| Crystal | Symmetry | System | experiment | Method | Remark | Result |
|---|---|---|---|---|---|---|
| zirconium(IV) sulfide | R-3m | - | ZrS2 (P-3m1): band gap 1.68 eV (n-type) | rev-vdW-DF2 | - | calculated band-gap energy 0.7 eV |
| C2N2Se3 | Pnma | at 3 GPa | - | rVV10 | doubtful | reciprocal of the direction-averaged inverse hole effective mass 1.027 m₀ |
| NiCuTi4 | P4/mmm | - | - | DFT-HSE06 | - | electronic DOS in a window of about ±0.2 eV centered on the Fermi energy 0.487 states/eV per atom; G_H 59.09 GPa; Young's modulus (Voigt–Reuss–Hill average) 155.6 GPa; elastic stiffness coefficient c11 234.8 GPa; elastic stiffness coefficient c12 77.73 GPa; elastic stiffness coefficient c13 120.4 GPa |
| Zn2Pb4Se5Te | P-3m1 | - | - | DFT (LDA) | - | mean atomic volume 25 A^3/atom |
| PdPt4LiSb | P4/mmm | - | - | PET-MAD-S 1.6 (machine-learned potential) | - | elastic stiffness coefficient c44 65.05 GPa; Poisson's ratio from the Hill-averaged bulk and shear moduli 0.319; longitudinal wave velocity of the polycrystalline aggregate 4.049 km s⁻¹; isotropic aggregate V_S 2.089 km s⁻¹; θ_D from elastic constants 273.7 K |
| Ca3Sr3Si10 | C2 | - | - | HSE12s | - | mean atomic volume 23 A^3/atom |
| Cd6SnSSe6 | R3m | on the lattice of Pb6SnSSe6 | - | DFT-PBEsol | - | mean NN distance 2.652 Å; mean bond length between the Cd site and its 6 nearest neighbours 3.091 Å |
| orthorhombic perovskite barium titanium oxide | - | - | BaTiO3 (phase not stated): electron mass 10 m_e (smallest effective mass, slightly oxygen-deficient) | DFT-PBEsol | - | CBM effective mass 0.71 m₀ |
| Tl2GeSe3 | P-1 | +0.75% biaxial strain in the (001) plane | unstrained Tl2GeSe3 (triclinic, P-1): band gap 1.7 eV | WC | - | calculated band-gap energy 1.1 eV |
| Ge10SiC | Cm | at 4 GPa | - | DFT-PBEsol | - | electronic DOS in a window of about ±0.4 eV centered on the Fermi energy 0.110 states/eV per atom |
| carbon ditelluride | P4_2/mnm | at 0.5 GPa | - | r²SCAN+D3(BJ) | - | lattice parameter along the a axis 5.777 Å; unit cell dimension c 6.099 Å; mass per unit volume 4.360 g/cm3; mean NN distance 1.899 Å; average Te-site bond length (first coordination sphere) 1.899 Å |
| C6H6BrN | P2_1/m | - | a = 6.189, b = 6.614, c = 7.835 Å (single crystal, 120 K, single-crystal X-ray diffraction, on the paper's own axes) | r²SCAN+D3(BJ) | doubtful: two programs disagree under rVV10 | unit-cell parameter b 6.457 Å |